Simulation summary

compound	symmetry	case	theory	remark	result	expt.
Co3Pd3Sn2	R3m	-	RPBE	-	total magnetic moment per atom 0.5 μB per atom	-
cubic TiNi2Ag intermetallic	Fm-3m	-	PBEsol	-	volume 13 A^3/atom	-
trigonal ordered Sn0.25Si0.75C	P3m1	-3% biaxial strain in the (0001) plane	GFN1-xTB (tight binding)	-	energy difference ΔE with respect to the unstrained lattice 34.66 meV atom⁻¹; average in-plane stress (tensile positive) -16.48 GPa	-
MnFePt2	P4/mmm	-	PBE	not the ground state	average DOS within approximately ±0.2 eV of the Fermi level 0.690 states/eV per atom; average Fermi velocity 4.406 10⁵ m/s; spin polarisation in the vicinity of the Fermi level -35.70 %; maximum local spin moment 3.730 Bohr magnetons	-
triclinic ordered Ta0.5Nb0.5P	P1	-	PET-MAD-S 1.6+D3(BJ) (machine-learned potential)	-	S-wave velocity of the polycrystalline material 3.389 km s⁻¹; θD from elastic constants 448.6 K	-
rhombohedral barium magnesium titanium oxide (BaMgTi2O6)	R3m	-	r2SCAN	-	volume 13 A^3/atom	-
tetragonal Ba2SrCaTi4O12	I4/mmm	-3% biaxial strain in the (110) plane	PBEsol	-	strain along the (110) plane normal 1.926 %	-
tetragonal gallium indium aluminum nitride (GaInAlN3)	P4mm	on the lattice of ScInAlN3	PBEsol	-	avg. NN distance rNN 2.071 Å; average Ga-site bond length (6 nearest neighbors) 2.201 Å	-
orthorhombic HfNBr	Pmmn	at 2 GPa	PBE0@PBE	-	calculated Eg (direct) 3.977 eV	-
trigonal PbSi4C3Ge2	P3m1	-	LDA	doubtful: it includes the strain energy of another functional's geometry	E_form 0.1 eV per atom	-
monoclinic bismuth iron aluminum oxide (Bi2FeAlO6)	C2/m	-	LDA	-	average DOS within approximately ±0.2 eV of the Fermi level 0.290 states/eV per atom; spin polarisation in the vicinity of the Fermi level -59.89 %	-
orthorhombic ZrWMo intermetallic	Imma	-	LDA (VWN)	-	average DOS within approximately ±0.2 eV of the Fermi level 0.509 states/eV per atom	-
3C-SiC	F-43m	-	SevenNet-l3i5+D3(BJ) (machine-learned potential)	-	Hill shear modulus 125.0 GPa; VRH Young's modulus 312.5 GPa; energy difference ΔE with respect to the wurtzite phase -3.27 meV atom⁻¹; Hill-averaged Poisson ratio 0.250; empirically estimated Vickers hardness 18.88 GPa; polycrystalline longitudinal elastic wave velocity vl 10.75 km s⁻¹	shear modulus 192 GPa (zinc blende (3C, beta), quoted earlier experiment), Young's modulus 490 GPa (whiskers, mostly beta), Poisson's ratio 0.181 (cubic, polycrystal, 293 K), microindentation hardness 25.5 GPa (β), longitudinal speed of sound 11.2 km/s (cubic)
monoclinic lead zirconium tin oxide (Pb3ZrSn2O9)	Cm	-	PBEsol	-	frequency of the lowest Γ-point optical mode (negative values denote imaginary frequencies) -27.18 1/cm	-
cubic Mg4PbSiO8	F-43m	-	PBEsol	-	εs 11	-
orthorhombic tantalum silicide (TaSi)	Cmmm	-	PBEsol	-	volume 15 A^3/atom	-